First-principles data

According to r2SCANh, α-PbO2-type SnO2 has a heat of formation of -1.8 eV atom⁻¹. In the lab, SnO2 (tetragonal, P42/mnm) shows a formation enthalpy of -581 kJ/mol (293 K).

According to r2SCAN+rVV10, the (110) surface of Mg5In3 [Cmmm] has a WF of 3.9 eV.

According to r2SCAN, DyIr2Si2(112) [P4/nmm] has a WF of 4.3 eV.

At the r2SCAN level, scheelite-type AgTcO4 [I41/a] shows a ρ of 5.52 g/cm3, a decomposition energy ΔEd (compound minus competing phases) of -155 meV atom⁻¹ and a cohesive energy of 4.63 eV atom⁻¹.

At the r2SCAN level, CsCl-type IrGa [Pm-3m] shows a heat of formation of -0.4 eV atom⁻¹. In the lab, it shows a formation enthalpy of -86.6 kJ/mol (give or take 0.019, by direct synthesis calorimetry).

According to Boltzmann equation in r2SCAN, with Au's mass set to 45, Sc3AuN [Imma] (temperature: 300, grain: 20, mass of: Au, mass: 45.0) has an average frequency-normalised phonon broadening at 300 K from Boltzmann transport in r2SCAN with a modified mass for one element of 1.20 %, a wave-like tunneling fraction of the lattice thermal conductivity at 300 K from the Boltzmann transport equation in r2SCAN with the mass of one element altered of 4.00 %, a 4-phonon to total scattering rate ratio τ_4ph⁻¹/τ_tot⁻¹ for heat-carrying modes with one element's mass rescaled (phonon BTE, r2SCAN, 300 K) of 13.0 % and a Λ50 at 300 K (phonon BTE, r2SCAN, mass of one element changed) of 14.6 nm.

At the r2SCAN level, Hf2Ni2Si3 [Cmcm] shows a G-modulus of 102 GPa and a tensile modulus of 257 GPa.

At the r2SCAN level, LaNi2Zn5 [Immm] shows an atomic volume of 16 Å3/atom.

According to HSE06, Cr2SiO4 [Fddd] has a heat of formation of -2.4 eV atom⁻¹.

At the r2SCAN level, hexagonal YGaO3 [P63cm] shows a theoretical lowest direct bandgap of 3.63 eV.

According to r2SCAN+rVV10, Ba2TaS4 [I4/mmm] has a plasma energy along the b direction of 3.19 eV, an ωp,c of 0.29 eV and a plasma frequency maximized over polarization directions of 3.19 eV.

According to r2SCAN, YNiIn2 [Cmcm] has a heat of formation of -0.5 eV atom⁻¹.